Calculated properties

Ba$_4$Nb$_2$O$_9$ in P6$_3$/m, no. 176 | DFT-r2SCAN | net magnetic moment μ: 0.00 μB/atom
MAX-phase niobium germanium carbide | DFT-r2SCAN | net magnetic moment μ: 0.00 μB/atom
Ba$_{15}$CaCu$_{16}$O$_{24}$ in Cm, no. 8 | DFT-r2SCAN | net magnetic moment μ: 0.00 μB/atom
Ra$_4$Zr$_3$O$_{10}$ in I4/mmm, no. 139 | DFT-r2SCAN | net magnetic moment μ: 0.00 μB/atom
Li$_7$Mo$_{12}$S$_{16}$ in P1, no. 1 | DFT-r2SCAN (remark: the magnetic order is undecided) | net magnetic moment μ: 0.02 μB/atom
Ni$_5$Zn in Cmmm, no. 65 | DFT-r2SCAN | net magnetic moment μ: 0.46 μB/atom
BaAc$_5$Te$_8$ in I$\bar{4}$, no. 82 | r2SCAN+rVV10 | net magnetic moment μ: 0.00 μB/atom
Cs2MnCl4F2 in I4/mmm | r2SCAN+U+rVV10 | net magnetic moment μ: 0.00 μB/atom
SrScBi in I4/mmm | r2SCAN+rVV10 (remark: the magnetic order is undecided) | net magnetic moment μ: 0.28 μB/atom
Nb3Te4S2 in C2/m | vdW-DF3-opt2 | net magnetic moment μ: 0.00 μB/atom
Y$_3$MgIn$_2$ in P$\bar{3}$m1, no. 164 | r2SCAN+rVV10 | net magnetic moment μ: 0.00 μB/atom
FeCuSb in P4/nmm, no. 129 | DFT-r2SCAN | net magnetic moment μ: 0.87 μB/atom; vs experimental value: saturation moment per atom = 0.5667 μB (polycrystal, 2 K, SQUID magnetometry)
La5RuSn2 in Pbam | r2SCAN+rVV10 | net magnetic moment μ: 0.00 μB/atom
Ba4Bi3 in I-43d | r2SCAN+rVV10 | net magnetic moment μ: 0.00 μB/atom
PtGeSb in Pbca, no. 61 | DFT-r2SCAN | net magnetic moment μ: 0.00 μB/atom
Fe$_2$Co$_5$Ni$_5$ in P4/mmm, no. 123 | DFT-r2SCAN | net magnetic moment μ: 1.54 μB/atom
Al5As3S3 in Pmm2 | r2SCAN+rVV10 | net magnetic moment μ: 0.00 μB/atom
SrUO$_4$ (strontium uranate) in Pbcm, no. 57 | DFT-PBEsol | net magnetic moment μ: 0.00 μB/atom
CuAu-ordered GaAlAs2 in P-4m2 | HSE06+D3 | net magnetic moment μ: 0.00 μB/atom
Pt$_2$NiSn in I4/mmm, no. 139 | DFT (LDA) | net magnetic moment μ: 0.00 μB/atom
Ni$_2$GaO$_4$ in Fd$\bar{3}$m, no. 227 | DFT-PBEsol | net magnetic moment μ: 0.00 μB/atom
pyrite ruthenium disulfide in Pa$\bar{3}$, no. 205 | HSE06+D3 | net magnetic moment μ: 0.00 μB/atom
Fe$_4$Co in I4/mmm, no. 139 | DFT-r2SCAN | net magnetic moment μ: 2.48 μB/atom
K$_2$Ag$_2$SnSe$_4$ in P2/c, no. 13 | DFT-r2SCAN | net magnetic moment μ: 0.00 μB/atom